compound	symmetry	case	experiment	theory	volume [Å^3/atom]
TaWMo2Co12	P-6m2, no. 187	(0001) biaxial strain, ε = -2%	-	GGA-PBEsol	10.9
B2 PdCu	Pm-3m	-	volume 13.34 Å³/atom (diffraction)	CHGNet 0.3.0 (machine-learned potential)	13.7
C5H4N2O2	P2_1/m, no. 11	-	volume 10.17 Å³/atom (293 K, diffraction)	r2SCAN+D3(BJ)	9.5
ZrTaNi2Ge4	P4mm, no. 99	-	-	PET-OMat-S (machine-learned potential)	15.6
Ba3Ta2CrO9	P-3m1	-2% uniaxial strain along [0001]	-	MACE-MPA-0 (machine-learned potential)	13.8
Sc6PtAl2	P-62m	-	-	MACE-MPA-0 (machine-learned potential)	21.3
AgCuBi	I4/mmm	-2.4% uniaxial strain along [100]	-	GGA-PBEsol	19.3
Ru4RhNi	P3m1, no. 156	pressure: 5 GPa	-	GGA-PBEsol	12.8
Pb2Ge3C	Cm, no. 8	pressure: 4 GPa	-	GGA-PBEsol	22.4
Sc4RuCo	I422	at 4 GPa	-	HSE	18.5
Ti2Rh2Co2ZnAl	Imma, no. 74	-	-	MACE-MPA-0 (machine-learned potential)	13.3
CaRh5	P6/mmm	-	-	GGA-PBEsol	16.5
ScCo2C	P6_222, no. 180	-	-	GGA-PBEsol	11.1
SrGaSiH	P3m1	+1.2% biaxial strain in the (10-10) plane	unstrained SrGaSiH (P3m1): volume 19.00 Å³/atom (diffraction)	PBEsol+D3	18.2
Co2Ni3	Immm	-	-	GGA-PBEsol	10.4
Hf2RuIr	Fm-3m, no. 225	-	-	MACE-MPA-0 (machine-learned potential)	17.4
NbRu4Al3	Cmmm, no. 65	(100) biaxial strain, ε = -0.8%	-	HSE	13.6
Zr2FeIr2CoGa2	P-4m2, no. 115	-	-	HSE	15.0
C6H2Ga2Cl2O4	P-1, no. 2	uniaxial [100] strain of -0.8%	-	r2SCAN+D3(BJ)	12.8
TiCo5Ge4	P4/mmm, no. 123	-	-	PET-OMat-S (machine-learned potential)	12.7
YWO4	I4_1/a, no. 88	pressure: 9 GPa	-	r²SCAN	11.7
C28H24N2O4S4	P-1	-	volume 10.78 Å³/atom (296 K, diffraction)	r2SCAN+rVV10	10.0
AlWTiHf2N5	Imm2, no. 44	-	-	PET-OMat-S (machine-learned potential)	10.4
Sr4CuO5	I4/m	-	-	MACE-MPA-0 (machine-learned potential)	16.0